rock salt lanthanum monoxide by PBE => density 7.492 g/cm3, avg. NN distance rNN 2.580 angstrom, unit-cell edge length a 5.159 angstrom, average of the 6 shortest interatomic distances from the La site 2.580 angstrom [experiment: a = 5.144 Å (powder)]
TlNbO₄ (space group No. 65) by HSE06 => theoretical VBM–CBM gap 2.7 eV
MnFeAl₂Sn₂ (space group No. 115), (001)-plane biaxial strain: -2.4% by AM05 => electronic DOS in a window of about ±0.2 eV centered on the Fermi energy 0.736 states/eV per atom, spin polarisation of the electronic states near the Fermi level -53.60 %, largest on-site spin moment 1.956 μ_B, strain energy 13.64 meV per atom, direction-averaged in-plane stress σip (positive for tension) -5.822 GPa
Al₂B₃N₂P₃ (space group No. 8) by MACE-MPA-0 (machine-learned potential) (remark: without LO-TO splitting) => highest Γ-point phonon frequency 702 cm^-1
TaSe₂ (tantalum diselenide), sheet by r2SCAN => lowest zone-centre optic mode frequency (negative when imaginary) 135.2 cm^-1
Cs3ZnCl5 (space group I4/mcm) by PBE => theoretical direct band gap 4.486 eV
Ba₂FeTaO₆ (barium iron tantalate) (space group No. 225) by PBEsol => net spin moment 0.5 Bohr magnetons per atom
ordered InP₀.₄As₀.₄Sb₀.₂ (space group No. 119) by PBEsol => E_f -0.1 eV/atom
CoPt3Ge2Si2 (space group Pm) by MACE-MPA-0 (machine-learned potential) => atomic volume 15 A^3/atom
CsCl-type thallium(I) iodide by PET-MAD-S 1.6 (machine-learned potential) => incompressibility 18 GPa [experiment: TlI (Cmcm): bulk modulus = 17.1 GPa]
ordered Hf₀.₅Zr₀.₅S₂ (space group No. 156) by r2SCAN+D3(BJ) => theoretical direct band gap 1.882 eV
W2S3Se, sheet, +1.5% uniaxial strain along a shortest lattice vector by PW91 => theoretical direct band gap 1.831 eV
paraelectric SBT (space group No. 139), 4 GPa by r2SCAN => unit-cell edge length a 3.892 angstrom, c 24.22 angstrom, density 9.156 g/cm3, avg. NN distance rNN 2.095 angstrom, shortest bond length from Bi to its first coordination sphere 2.292 angstrom, longest center-to-vertex distance in the Bi coordination polyhedron 2.292 angstrom [experiment: SrBi2Ta2O9 (Cmc21) at ambient pressure: density = 8.801 g/cm³ (from XRD lattice parameters); SrBi2Ta2O9 (I4/mmm) at ambient pressure: a = 3.927, c = 25.142 Å (diffraction)]
rock salt barium sulphide (space group No. 225), (001)-plane biaxial strain: +1.5% by PBE (remark: doubtful) => me* 0.46 m_e
Ge (germanium) by GFN1-xTB (tight binding) => Hill shear modulus 34.11 GPa, Hill-averaged Young's modulus 88.00 GPa, ΔE (vs. P63/mmc phase) -1.94 meV per atom, Poisson's ratio from the Hill-averaged bulk and shear moduli 0.290, Vickers hardness predicted by an empirical model 5.151 GPa, longitudinal sound velocity vl (polycrystalline) 4.831 km s⁻¹ [experiment: shear modulus = 52 GPa (diamond cubic, 300 K, square root of c44(c11-c12)/2 from single-crystal constants), Young's modulus = 132 GPa, Poisson's ratio = 0.26 (296 K), microindentation hardness = 7.644 GPa, longitudinal speed of sound = 5400 m/s]
LaPt₂GeSi (space group No. 25), (100)-plane biaxial strain: +4.5% by PBEsol => atomic volume 19 A^3/atom
LaLuAl₂O₆ (space group No. 44), (100)-plane biaxial strain: -1.5% by PBE => theoretical direct band gap 4.444 eV
1T-PtSe2 (space group P-3m1) by LDA => electronic DOS in a window of about ±0.2 eV centered on the Fermi energy 0.247 states/eV per atom, average band velocity magnitude at EF 4.755 10⁵ m/s
Si₂CGe (space group No. 156), (0001)-plane biaxial strain: -0.5% by PBEsol => atomic volume 15 A^3/atom
ordered Na₀.₂₅Rb₀.₇₅H (space group No. 47), uniaxial strain ε = -1% along [010] by PBE => unit-cell edge length a 4.021 angstrom, unit-cell edge length b 5.780 angstrom, c 8.249 angstrom, density 2.455 g/cm3, avg. NN distance rNN 2.780 angstrom, shortest bond length from Rb to its first coordination sphere 2.810 angstrom
ordered ScGa₀.₅Al₀.₅O₃ (space group No. 187), uniaxial strain ε = -1.5% along [11̄00] by SCAN => harmonic mean of the directional hole effective masses 1.204 m_e
TiAl (titanium aluminide) (space group No. 166) by PBE => atomic volume 17 A^3/atom
Fe₂Co₃Ni₃ (space group No. 115) by PBE => E_f 0.0 eV/atom
ordered Ta₀.₅Nb₀.₅NiAl₂ (space group No. 8) by PET-OMat-S (machine-learned potential) => E_f -0.3 eV/atom